Calculated properties

| Compound | Symmetry | Case | Method | Remark | Result | experimental value |
|---|---|---|---|---|---|---|
| Ge1 P4 Sn1 Zn2 | I-4 | - | DFT-HSE06 | doubtful: it includes the strain energy of another functional's geometry | ΔHf -0.26 eV atom⁻¹ | - |
| Ga2 Mg1 N4 Pb1 | I-42m | - | DFT-r2SCAN | - | atomic volume 13.1 Å3/atom | - |
| Ge2 Pb1 Si5 | R3m | - | DFT (LDA) | doubtful: it includes the strain energy of another functional's geometry | ΔHf 0.17 eV atom⁻¹ | - |
| B2CS | I-42d | - | DFT-r2SCAN | without LO-TO splitting | highest phonon wavenumber at q = 0 (without LO–TO splitting) 1012 1/cm | - |
| Al4 Ni1 Pd1 Ru4 | Amm2 | -0.5% axial strain in the [001] direction | MACE-MPA-0 (machine-learned potential) | without LO-TO splitting | highest phonon wavenumber at q = 0 (without LO–TO splitting) 307 1/cm | - |
| Al1 Ir1 Pd1 Zr1 | F-43m | - | PET-MAD-S 1.6 (machine-learned potential) | - | elastic tensor component C11 155.8 GPa; elastic tensor component C12 191.0 GPa; elastic tensor component C44 -18.09 GPa | - |
| F1 K2 O3 Sb1 | I4mm | - | DFT-HSE06 | - | atomic volume 15.1 Å3/atom | - |
| BaSnTeO6 | P-6c2 | - | DFT-r2SCAN | - | direction-averaged hole mass mh (harmonic mean) 1.978 m_0 | - |
| Ge2 Sn3 | R3m | +4.5% biaxial (0001) strain at constant perpendicular cell length | LC-ωPBE | - | theoretical smallest direct gap 2.971 eV; E_strain 62.25 meV atom⁻¹; direction-averaged in-plane stress σip (positive for tension) 7.146 GPa | - |
| Cs1 Fr3 H4 Pt2 | Amm2 | (100)-plane biaxial strain: +3% | r2SCAN-L | - | E_strain 3.917 meV atom⁻¹; direction-averaged in-plane stress σip (positive for tension) 0.844 GPa | - |
| PtCu2Al | P2/m | - | DFT-r2SCAN | - | electrical resistivity at 300 K 8.8 micro-ohm cm | - |
| Al8 Ni1 Rh3 | Pm-3m | - | PET-OMat-S (machine-learned potential) | without LO-TO splitting | highest phonon wavenumber at q = 0 (without LO–TO splitting) 332 1/cm | - |
| cubic perovskite KTaO3 | - | - | GW (G₀W₀@PBE) | - | theoretical VBM–CBM gap 3.40 eV | band gap = 3.57 eV (cubic perovskite, electroreflectance) |
| Al1 In1 Sc4 | P-6m2 | shear strain of +3% between the [0001] and [1-100] directions | DFT-HSE06 | - | density of states within about 0.2 eV of the Fermi energy 0.966 states/eV per atom; E_strain 3.256 meV atom⁻¹; shearing stress 1.546 GPa | - |
| Cu2 Ge1 Mg1 Te4 | I-42m | - | MN15 | - | theoretical VBM–CBM gap 2.37 eV | - |
| TaMnCoAl | F-43m | - | DFT-PBEsol | - | G_VRH 131.3 GPa; Hill Young's modulus EH 330.7 GPa; elastic tensor component C11 405.5 GPa; elastic tensor component C12 140.4 GPa; elastic tensor component C44 130.5 GPa; polycrystalline Poisson's ratio ν (Hill average) 0.259 | - |
| Se2 V1 | Pnma | lattice parameters set to HfSe2 values | DFT-PBEsol | without LO-TO splitting | highest phonon wavenumber at q = 0 (without LO–TO splitting) 232 1/cm | - |
| Al1 As1 In3 P2 Sb1 | P1 | +2% [010] uniaxial strain, lateral dimensions fixed | DFT-HSE06 | - | theoretical smallest direct gap 1.058 eV; E_strain 3.115 meV atom⁻¹; uniaxial stress σ (positive in tension) 1.837 GPa | - |
| Pd3 V1 | P4/mmm | - | r2SCAN+SOC | - | atomic volume 14.4 Å3/atom | Pd3 V1 (I4/mmm): volume = 14.34 Å³/atom (diffraction) |
| Cd2 Mg1 Se6 Zn3 | Cm | - | DFT-HSE06 | - | atomic volume 25.6 Å3/atom | - |
| ScAlN2 | C2/m | - | DFT-HSE06 | - | theoretical VBM–CBM gap 1.90 eV | - |
| face-centered cubic Ag | - | +2% axial strain in the [110] direction | DFT-HSE06 | - | density of states within about 0.2 eV of the Fermi energy 0.234 states/eV per atom; Fermi-surface average of vF 16.19 10⁵ m/s | - |
| Ga3 In1 S6 | R3 | - | DFT-r2SCAN | - | average electron effective mass 0.10 m_0 | - |
| As5 Ga8 Sb3 | R3m | - | DFT-r2SCAN | - | ΔHf -0.34 eV atom⁻¹ | - |